Computed values

PBE run on Co3 In1 S2 Sn1 (R-3m) finished: unit-cell parameter a = 5.301 angstrom, c-axis length = 13.65 angstrom; vs observed: a = 5.32 Å (rhombohedral)
PBE run on Ag2 Cl5 Na3 (C2/m), magnesium-for-sodium substitution (site 1 of 2), 1 in 9 finished: unit-cell parameter a = 7.024 angstrom, cell length b = 4.062 angstrom, c-axis length = 16.37 angstrom, average distance from the impurity site to the 6 nearest atoms = 2.567 angstrom, volume change per atom = 1.981 %
PBE run on Al3InAs4 (P-43m) finished: unit-cell parameter a = 5.839 angstrom
PBE+D3(BJ) run on ordered In0.25Ga0.75S (P3m1) finished: unit-cell parameter a = 3.655 angstrom, c-axis length = 15.60 angstrom
PBE run on tetragonal γ-LiAlO2, magnesium-for-lithium substitution, 1 in 8 finished: unit-cell parameter a = 5.283 angstrom, c-axis length = 6.359 angstrom, average distance from the impurity site to the 4 nearest atoms = 2.027 angstrom, volume change per atom = 2.989 %
PBEsol run on ordered Sc0.75In0.25N (I4/mmm), zirconium-for-scandium substitution (site 2 of 2), 1 in 12 finished: unit-cell parameter a = 4.524 angstrom, c-axis length = 9.068 angstrom, average distance from the impurity site to the 6 nearest atoms = 2.224 angstrom, volume change per atom = 0.334 %
PBE run on N2 Sc1 Y1 (P4/mmm) finished: unit-cell parameter a = 3.349 angstrom, c-axis length = 4.722 angstrom, ρ = 5.075 g/cm^3, average nearest-neighbor distance = 2.361 angstrom, min. internuclear distance = 2.361 angstrom
PBE run on B1 PbSe, bismuth-for-lead substitution, 12.5% Bi finished: unit-cell parameter a = 6.208 angstrom, average distance from the impurity site to the 6 nearest atoms = 3.049 angstrom, volume change per atom = -0.243 %
PBE run on Cd1 F6 Sn1 (R-3), bismuth-for-tin substitution, under +3% of biaxial strain in the (0001) plane, 1 in 4 finished: unit-cell parameter a = 5.812 angstrom, c-axis length = 14.70 angstrom, average distance from the impurity site to the 6 nearest atoms = 2.156 angstrom, volume change per atom = 1.556 %
PBEsol run on C1 Ge4 Si5 (R3m) finished: unit-cell parameter a = 3.763 angstrom, c-axis length = 46.37 angstrom, ρ = 3.880 g/cm^3, average nearest-neighbor distance = 2.242 angstrom, min. internuclear distance = 1.898 angstrom
PBE run on HfTe2, sheet finished: unit-cell parameter a = 3.970 angstrom, average nearest-neighbor distance = 2.897 angstrom, vertical height h between the lowest and highest atoms = 3.544 angstrom, mean nearest-neighbour (NN) distance of tellurium for a coordination number of 3 = 2.897 angstrom
r²SCAN run on C4 Mo2 Si1 Ti1 (P3m1), tantalum-for-molybdenum substitution (site 4 of 4), 8.33% Ta finished: unit-cell parameter a = 3.200 angstrom, c-axis length = 22.19 angstrom, average distance from the impurity site to the 4 nearest atoms = 2.054 angstrom, volume change per atom = 0.425 %
PBE run on ordered Ge0.5Si0.5O2 (Cc) finished: unit-cell parameter a = 11.64 angstrom, cell length b = 8.477 angstrom, c-axis length = 5.140 angstrom, conventional unit cell angle β = 115.3 °
PBEsol run on Al5 Cu1 Mo2 (P4/mmm) finished: unit-cell parameter a = 3.747 angstrom, c-axis length = 8.216 angstrom
PBEsol run on Li1 Mn1 Pd2 (Fm-3m) finished: unit-cell parameter a = 6.014 angstrom
r²SCAN run on RuAs (Pnma) finished: unit-cell parameter a = 5.700 angstrom, cell length b = 3.372 angstrom, c-axis length = 6.335 angstrom, ρ = 9.602 g/cm^3, average nearest-neighbor distance = 2.453 angstrom, min. internuclear distance = 2.453 angstrom; vs observed: a = 5.724, b = 3.328, c = 6.323 Å (orthorhombic Pnma, metallic phase, single crystal, 293 K, Pnma setting, single-crystal X-ray diffraction, on the paper's own axes)
PBEsol run on Al4 Mo1 Ti1 (Amm2), under -1% of biaxial strain in the (010) plane (on the ordered crystal's own axes) finished: unit-cell parameter a = 3.913 angstrom, cell length b = 3.884 angstrom, c-axis length = 11.88 angstrom
PBEsol run on AlNO4 (P21) finished: unit-cell parameter a = 4.441 angstrom, cell length b = 7.621 angstrom, c-axis length = 4.504 angstrom, ρ = 2.618 g/cm^3, average nearest-neighbor distance = 1.431 angstrom, conventional unit cell angle β = 119.1 °
PBE+D3(BJ) run on S4 Sn1 V1 (P2/m) finished: unit-cell parameter a = 5.420 angstrom, cell length b = 3.443 angstrom, c-axis length = 6.266 angstrom, ρ = 4.232 g/cm^3, average nearest-neighbor distance = 2.408 angstrom, conventional unit cell angle β = 90.73 °
PBEsol run on Sc2In, (10-10) film, about 9 Å thick finished: unit-cell parameter a = 4.988 angstrom, cell length b = 6.195 angstrom, average nearest-neighbor distance = 2.925 angstrom, vertical height h between the lowest and highest atoms = 7.243 angstrom
PBEsol run on Co1 Ni3 Si8 (Pm-3m), silver-for-nickel substitution, 1 in 6 finished: unit-cell parameter a = 5.434 angstrom, average distance from the impurity site to the 8 nearest atoms = 2.485 angstrom, volume change per atom = 4.561 %
PBEsol run on ordered CuIn0.5Al0.5O2 (P-3m1), germanium-for-aluminum substitution, 1 in 4 finished: unit-cell parameter a = 3.105 angstrom, c-axis length = 11.56 angstrom, average distance from the impurity site to the 6 nearest atoms = 2.091 angstrom, volume change per atom = 2.575 %
PBE run on Al6 Ta1 Ti1 (P4/mmm), vanadium-for-titanium substitution, under +1% of biaxial strain in the (001) plane, 1 in 4 finished: unit-cell parameter a = 3.887 angstrom, c-axis length = 8.530 angstrom, average distance from the impurity site to the 12 nearest atoms = 2.815 angstrom, volume change per atom = -0.583 %
r²SCAN run on Co6 Ta1 W1 (P4/mmm), iron-for-tungsten substitution, 1 in 4 finished: unit-cell parameter a = 3.604 angstrom, c-axis length = 7.125 angstrom, average distance from the impurity site to the 12 nearest atoms = 2.500 angstrom, volume change per atom = 0.753 %
PBEsol run on Ca4Bi2O (I4/mmm) finished: unit-cell parameter a = 4.695 angstrom, c-axis length = 16.35 angstrom, ρ = 5.474 g/cm^3, average nearest-neighbor distance = 2.684 angstrom, min. internuclear distance = 2.348 angstrom; vs observed: a = 4.719 Å
r²SCAN run on C3 Hf1 Ti2 (P-3m1) finished: unit-cell parameter a = 3.145 angstrom, c-axis length = 7.671 angstrom
PBEsol run on Li1 Pt2 S3 (R-3m), cobalt-for-platinum substitution (4-fold site), 25% Co finished: unit-cell parameter a = 6.899 angstrom, c-axis length = 15.85 angstrom, average distance from the impurity site to the 4 nearest atoms = 2.199 angstrom, volume change per atom = -2.369 %
r²SCAN run on Hf1 Re1 Si1 (P31m) finished: unit-cell parameter a = 6.935 angstrom, c-axis length = 3.383 angstrom
PBEsol run on ordered In0.4Ga0.6P0.2As0.8 (Cm) finished: unit-cell parameter a = 7.093 angstrom, cell length b = 4.095 angstrom, c-axis length = 16.91 angstrom
PBEsol run on Pb3 S2 Se1 (P-3m1) finished: unit-cell parameter a = 4.221 angstrom, c-axis length = 10.33 angstrom, ρ = 7.965 g/cm^3, average nearest-neighbor distance = 2.971 angstrom, min. internuclear distance = 2.957 angstrom
PBEsol run on α-cristobalite SiO2 (P4_12_12), germanium-for-silicon substitution, 1 in 8 finished: unit-cell parameter a = 5.008 angstrom, c-axis length = 6.968 angstrom
PBE run on MgTe (F-43m) finished: unit-cell parameter a = 6.508 angstrom, ρ = 3.661 g/cm^3, average nearest-neighbor distance = 2.818 angstrom, mean nearest-neighbour (NN) distance of magnesium for a coordination number of 4 = 2.818 angstrom; vs observed: a = 6.42 Å (zincblende); MgTe (wurtzite, P63mc): density = 3.85 g/cm³